BiCu₃ (space group P6₃/mmc, no. 194) by GGA-PBEsol (remark: without LO-TO splitting) => top optical phonon 218 cm-1
Ti2CrMo (space group P4/mmm) by GGA-PBEsol (remark: without LO-TO splitting) => top optical phonon 261 cm-1
Hf₂Mn (space group C2/m, no. 12) by PET-OMat-S (machine-learned potential) (remark: without LO-TO splitting) => top optical phonon 273 cm-1
zincblende gallium(III) antimonide, -2.4% biaxial strain in the (001) plane, other dimensions held by r²SCAN (remark: without LO-TO splitting) => top optical phonon 239 cm-1; vs experiment: unstrained GaSb (zinc blende, F-43m): highest zone-centre phonon = 225.6 cm⁻¹ (Raman scattering)
MoNb₄Ti (space group F4̄3m, no. 216) by PET-OMat-S (machine-learned potential) (remark: without LO-TO splitting) => top optical phonon 357 cm-1
AuCs₄O₂RbS (space group P4/mmm, no. 123) by AM05 (remark: without LO-TO splitting) => top optical phonon 581 cm-1
Ga₄Ni₃Sr₂Zn (space group P4̄m2, no. 115) by r²SCAN (remark: without LO-TO splitting) => top optical phonon 215 cm-1
Ni₄Si₃V (space group Cmm2, no. 35) by MACE-MPA-0 (machine-learned potential) (remark: without LO-TO splitting) => top optical phonon 334 cm-1